Computed values

Compound  Space group  Case  Method  Theoretical smallest direct gap [eV]  lab value
PbSiC<sub>2</sub>  P-4m2  -  HSE06@PBE  1.759  -
CsKY<sub>2</sub>Cd<sub>2</sub>N<sub>4</sub>  I-42m  (001) in-plane biaxial strain of +1.6%, no out-of-plane cell relaxation  r2SCAN+rVV10  1.289  -
MgCd<sub>3</sub>S<sub>4</sub>  Pm  -  HSE06@PBE  2.510  -
MgTe  Fm-3m  -  LDA  2.091  MgTe (F-43m): band gap = 3.5 eV (quoted in the Experimental column of Table 1)
10H-SiC  P3m1  under uniaxial strain of -3.6% in the [0001] direction, other dimensions fixed  optB88-vdW  3.262  unstrained SiC (3C, F-43m): smallest direct gap = 5.8 eV (X5v-X1c critical point transition, assigned with band calculation, reflectivity)
rocksalt CsI  -  -  HSE06  5.024  CsI (Pm-3m): band gap = 6.4 eV
GaAl<sub>7</sub>N<sub>8</sub>  P3m1  -  TASK  5.002  -
Li<sub>2</sub>HfWSe<sub>6</sub>  R3  -  PBEsol  0.409  -
HfZrO<sub>4</sub>  Pc  biaxially strained by -1% in the (001) plane  r2SCAN  4.758  -
Ge2Si  I-4m2  +2% biaxial strain in the (110) plane, other dimensions held  PBE0@PBE  1.659  -
In<sub>2</sub>GaAl<sub>3</sub>N<sub>6</sub>  P3m1  at 10 GPa  r2SCAN  1.655  -
Ge3Si  Cm  +1.5% biaxial strain in the (001) plane  mBJ  0.989  -
α-cristobalite SiO<sub>2</sub>  -  applied [001]–[100] shear of +4.5%  HSE06  7.503  unstrained SiO2 (P42/mnm): optical gap = 8.75 eV (single crystal, 290 K, optical absorption threshold)
Sc2GeSiO7  Cm  -  r2SCAN+D3(BJ)-ATM  5.218  -
InGa<sub>3</sub>N<sub>4</sub>  P3m1  -  GW (G0W0@PBEsol)  1.270  InGa3N4 (alloy, P63mc): band gap = 2.55 eV (film, 105 nm, 295 K, optical transmission)
PbSnCl<sub>4</sub>  R-3m  -  HSE06  3.700  -
CuAlTe<sub>2</sub>  P3m1  at 2 GPa  B3LYP  0.180  CuAlTe2 (I-42d) at ambient pressure: band gap = 2.06 eV
NaLiAs2Se4  Cm  -1% uniaxial strain along [010]  HSE06  0.899  -
PbCdGeS<sub>4</sub>  I-4  -  PBE  2.332  -
AlBN<sub>2</sub>  P-3m1  -  r2SCAN+rVV10  2.607  -
HfZr<sub>2</sub>TiO<sub>8</sub>  Pm  biaxially strained by +3% in the (001) plane  r2SCAN  3.900  -
CaHfO2S  P4/mmm  at 6 GPa  WC  2.620  -
InGaSe2  P-6m2  -0.8% biaxial strain in the (0001) plane  HSE06@PBE  1.423  -
TiO<sub>2</sub>  P6<sub>3</sub>/mmc  -  HSE06  4.875  TiO2 (anatase, I41/amd): smallest direct gap = 3.5 eV
anatase HfO<sub>2</sub>  I4<sub>1</sub>/amd  -  PBEsol  4.645  HfO2 (monoclinic, P21/c): smallest direct gap = 5.61 eV (powder, 300 K, diffuse reflectance)
InAlPAs  Pmm2  -  HSE06  1.810  -
1T-HfSe<sub>2</sub>  P-3m1  biaxially strained by +1.5% in the (0001) plane  WC  1.194  unstrained HfSe2 (1T, P-3m1): smallest direct gap = 2.02 eV (reflectivity)
ZrSSe  -  sheet  PBEsol  1.194  -
Sr<sub>2</sub>HfSnO<sub>6</sub>  P4/mmm  at 5 GPa  HSE06@PBE  5.178  -
ZrGe<sub>3</sub>O<sub>8</sub>  C222  -  HSE06@PBE  3.943  -
Sb4Se3SI4  Pm  -1% uniaxial strain along [100]  r2SCAN  1.652  -
Bi<sub>4</sub>Sb<sub>2</sub>Te<sub>9</sub>  C2/m  uniaxial strain ∥ [010]: -3%  r2SCAN+D4  0.213  -